Calculated properties

Task: estimate the MS2 result for neutral carbon at an interstitial site (C(i)) in tetragonal Hf2 Sb3 Sn1 in P-4m2, #115 (24-atom cell).
Answer: density of states within about 0.4 eV of the Fermi level 0.313 states/eV per atom

Q: What does r2SCAN+SOC give for cadmium incorporated on the iridium sublattice (Cd(Ir)) in trigonal Ir1 Sn1 in P-3m1, #164 (1 in 18) (remark: doubtful: it includes the strain energy of another functional's geometry)?
A: The substitution energy is 0.49 eV.

Q: What does BEEF-vdW give for tetragonal Ba2In2O5 (barium indate) in P4/mmm, #123?
A: The elastic constant C44 is 35.56 GPa.

Q: What does GGA-PBEsol give for the trigonal Br6 Ge1 Sb1 Tl1 (11-20) surface in P312, #149 (7.1 Å film)?
A: The ionization energy is 5.97 eV.

Task: estimate the HSE result for the tetragonal Ag4 Co1 Sc5 (110) surface in P4/mmm, #123 (6.9 Å film).
Answer: density of states within about 0.2 eV of the Fermi level 0.617 states/eV per atom and largest spin moment on one atom 1.786 μB

Q: What does GGA-PBEsol give for sodium incorporated on the indium sublattice (Na(In)) in chalcopyrite copper indium sulfide in I-42d, #122 (1 in 10) (remark: doubtful: the moment doesn't fit the electron count, so bands are partly filled on this k-mesh)?
A: The net spin moment of the cell is 0.642 μB and the largest spin moment on one atom is 0.036 μB.

Q: What does GGA-PBEsol give for α-Li2IrO3 in C2/m?
A: The density of states within about 0.4 eV of the Fermi level is 0.247 states/eV per atom.

Task: estimate the optB88-vdW result for Zr4PdPt3Ge4 in Pm (remark: doubtful: it includes the strain energy of another functional's geometry).
Answer: formation energy -0.94 eV per atom

Q: What does HSE06+D3(BJ) give for antimony incorporated on the selenium sublattice (Sb(Se)) in orthorhombic Ag1 Nb1 O7 Se2 in Cmcm, #63 (1 in 8)?
A: The calculated widest gap near the Fermi level is 1.712 eV, the calculated gap between filled and empty levels is 0.798 eV, the net spin moment of the cell is 1 μB and the largest spin moment on one atom is 0.255 μB.
Experiment gives undoped Ag1 Nb1 O7 Se2 (Cmcm) a band gap of 3.12 eV (powder, 295 K, diffuse reflectance).

Task: estimate the PET-MAD-S 1.6 (machine-learned potential) result for Li2AgAsSe2S2 in Fmm2.
Answer: transverse speed of sound in a polycrystal 1.877 km/s and elastic Debye temperature 222.3 K

Task: estimate the HSE result for a neutral Zn vacancy (site 1 of 2) in MgCdZn6O8 in P3m1 (32-atom cell).
Answer: calculated widest gap near the Fermi level 1.655 eV, calculated gap between filled and empty levels 0.304 eV, net spin moment of the cell 2 μB and largest spin moment on one atom 0.551 μB

Q: What does HSE give for monoclinic Li3 Lu3 S5 Se1 in Cm, #8?
A: The volume is 19.9 Å³ per atom.

Q: What does r²SCAN give for S substituting for Cl in Ba3SiCl2 in Immm (1 in 10)?
A: The lattice constant a is 4.779 Å, the lattice constant b is 6.533 Å, the lattice constant c is 13.93 Å, the mean distance from the doped site to its 6 nearest neighbours is 3.229 Å and the change in volume per atom is -0.710 %.

Q: What does HSE give for a neutral silicon vacancy (V(Si)) in monoclinic ordered MoSi0.5Ge1.5 in Cm, #8 (36-atom cell)?
A: The density of states within about 0.4 eV of the Fermi level is 0.326 states/eV per atom.

Q: What does vdW-DF-cx give for a (110)-oriented surface of orthorhombic Sb2OS2 (antimony oxysulfide) in Cmc21, #36 (7.4 Å film)?
A: The calculated smallest direct gap is 2.074 eV.

Task: estimate the r²SCAN result for rhombohedral Al1 Cr1 Ga1 In1 O6 in R3, #146.
Answer: hole mass (harmonic mean over directions) 3.857 m_e, shear modulus (Hill average) 110.1 GPa, Young's modulus (Hill average) 282.8 GPa, elastic constant C11 398.8 GPa, elastic constant C12 172.7 GPa and elastic constant C13 131.3 GPa

Task: estimate the PBEsol+DMFT result for a neutral Al vacancy in CrAlSe3 in Cmc21 (30-atom cell).
Answer: largest lasting moment of a d shell in the paramagnet 3.275 μB and largest instantaneous moment of a d shell 3.475 μB

Q: What does TM give for a neutral ruthenium-on-hafnium antisite (Ru(Hf)) in trigonal Hf1 Ru3 Sc2 in P-3m1, #164 (36-atom cell)?
A: The density of states within about 0.4 eV of the Fermi level is 0.667 states/eV per atom.

Q: What does GGA-PBEsol give for Ga2GeS in I-42d?
A: The volume is 22.2 Å³ per atom.

Q: What does r²SCAN give for tetragonal Fe1 Pd4 Ru3 Sc8 in I4/mmm, #139?
A: The volume is 16.9 Å³ per atom.

Task: estimate the GGA-PBEsol result for Sn substituting for Bi in Fr2AgBiI6 in Fm-3m (1 in 4) (remark: doubtful).
Answer: substitution energy -0.06 eV

Task: estimate the r2SCAN+SOC result for the monoclinic Cu1 Rh1 Se4 (100) surface in P2/m, #10 (14.4 Å film).
Answer: density of states within about 0.2 eV of the Fermi level 0.523 states/eV per atom

Q: What does HSE give for Cd2V2O7 in C2/m?
A: The formation energy is -2.04 eV per atom.

Task: estimate the GGA-PBEsol result for cubic As1 Fe3 in Pm-3m, #221.
Answer: bulk modulus 56 GPa